Simulation summary

| formula | space group | system | experiment | functional | remark | ionization energy [eV] |
|---|---|---|---|---|---|---|
| Hg2PBr | R3m | (11-20) surface, slab thickness = 6.4 Å | - | revPBE | - | 5.3 |
| AlTaO4 | C2/m | (110) surface, 10.9 Å film | - | DFT-LDA | - | 7.3 |
| ordered W0.5Mo0.5Te2 | C2/m | sheet, number of layers: 2 | - | DFT-LDA | - | 5.0 |
| MnCd2S3 | Imm2 | (0 1 0) surface, slab thickness = 12.1 Å | - | GGA-PBEsol | - | 5.0 |
| Janus SnSSe | - | sheet, number of layers: 1 | - | DFT-LDA | doubtful | 6.2 |
| beta-Ga2O3 | C2/m | (100) surface, 12.1 Å film | - | GGA-PBE | - | 7.0 |
| zinc-blende InP | F-43m | (110) surface, 16.6 Å film | ionisation energy = 5.69 eV ((110) face, photoelectric threshold) | r²SCAN | - | 5.4 |
| InTe | - | sheet | - | GGA-PBEsol | - | 5.5 |
| ordered MoTe0.5S1.5 | Cm | sheet, number of layers: 2 | - | PBE0@PBE | doubtful | 4.7 |
| InGaAlSb3 | Imm2 | (100) surface, 8.9 Å film | - | HSE06@PBE | - | 4.9 |
| Sn3TeSSe4 | - | sheet | - | PBE0@PBE | doubtful | 6.0 |
| Ga2AlP3 | - | (010) film, about 12 Å thick ({110} on the underlying cubic axes), with Sb for the outermost P | - | HSE06@PBE | - | 4.6 |
| Zn3SeTe2 | P3m1 | (11-20) surface, slab thickness = 8.5 Å | - | PBEsol+D3 | - | 5.4 |
| AlAs | - | (10-10) film, approximately 14 Å thick, with Sb on the outermost As sites | - | PBE+D3(BJ) | - | 4.4 |
| Ga3P2As | I-4m2 | (1 0 0) surface, slab thickness = 5.8 Å | - | GGA-PBE | - | 5.1 |
| Zn2Mg2S3Se | P3m1 | (11-20) surface, slab thickness = 9.8 Å | - | r²SCAN | - | 6.2 |
| AgCrSeTe | R3m | (11-20) surface, 4.3 Å film | - | GGA-PBEsol | - | 5.3 |
| ordered RbCl0.5Br0.5 | P4/mmm | (1 1 0) surface, slab thickness = 5.8 Å | - | PBE0@PBE | - | 6.8 |
| ScRbO2 | R-3m | (11-20) surface, slab thickness = 9.6 Å | - | DFT-LDA | - | 3.9 |
| MgZn2Te3 | P3m1 | (11-20) surface, 6.5 Å film | - | r²SCAN | - | 5.6 |
| AlInZnO4 | R3m | (11-20) surface, slab thickness = 6.6 Å | - | HSE03 | - | 7.1 |
| SnGeSiN4 | P21/m | (010) surface, 7.8 Å film | - | GGA-PBE | - | 5.7 |
| MgO | Fm-3m | (110) surface, 6.0 Å film | MgO (Fm-3m): ionisation energy = 6.7 eV (MIES) | PBEsol+D3(BJ) | - | 4.4 |
| GaIn2As2Sb | Cm | (0 1 0) surface, slab thickness = 8.6 Å | - | r²SCAN | - | 5.0 |